Formula; Space group; experiment; Method; Remark; B0 [GPa]
GeSnSi4N8; Pm; -; PET-OMat-S (machine-learned potential); -; 169
HfSnGeSi3N8; Pm; -; PET-OMAD-S (machine-learned potential); -; 153
Li₃Cu; Pm3̄m; -; DFT-PBE; -; 27
Zn₂Sn₂AsP₃; C2; -; MACE-MPA-0+D3(BJ) (machine-learned potential); -; 77
B1 gallium(III) arsenide; -; GaAs (F-43m): bulk modulus = 74.8 GPa; DFT-PBE; -; 74
ordered Sc₀.₂₅In₀.₇₅N; Pm3̄m; -; DFT-PBE; -; 154
Hg4ZnSe5; R3m; -; Stillinger-Weber (force field); -; 55
cadmium germanium nitride (CdGeN₂); P3m1; -; PET-OMat-S (machine-learned potential); -; 113
ordered Al₀.₂₅In₁.₇₅O₃; P1; -; MACE-MPA-0+D3(BJ) (machine-learned potential); -; 168
InGaAl₂O₆; Cm; -; MACE-MPA-0 (machine-learned potential); -; 152
KNa₃Ag₈S₆; Cm; -; PET-OMAD-S (machine-learned potential); -; 40
monteponite (cadmium(II) oxide); -; bulk modulus = 147 GPa (powder, high-pressure X-ray diffraction); DFT-PBE; -; 126
TiMoC; P3m1; -; PET-OMAD-S (machine-learned potential); doubtful: the cell is unstable against strain in DFT; 212
Te₃SeO₁₂; P1̄; -; MACE-MPA-0+D3(BJ) (machine-learned potential); -; 120
MgO; Fm-3m; bulk modulus = 159.9 GPa; DFT-PBEsol; -; 152
AlIn3GaP3As2; Pm; -; MACE-MPA-0 (machine-learned potential); -; 66
Ni₃AgCu₂Sn₂; Cmmm; -; DFT-PBE; -; 130
LaSn₂Pb; P4/mmm; -; DFT-PBE; -; 52
MgZnGe2O6; R3; -; DFT-PBEsol; -; 179
SbPbAsO₆; P312; -; DFT-PBE; -; 100
CaFe2PAs; I4mm; -; PET-OMat-S (machine-learned potential); -; 82
Yb4SO3; Pm-3m; -; MACE-MPA-0 (machine-learned potential); -; 102
SiGe; Fm-3m; -; DFT-PBEsol; -; 92
ordered Hf₀.₅Zr₁.₅Ga; Fmm2; -; PET-OMAD-S (machine-learned potential); -; 103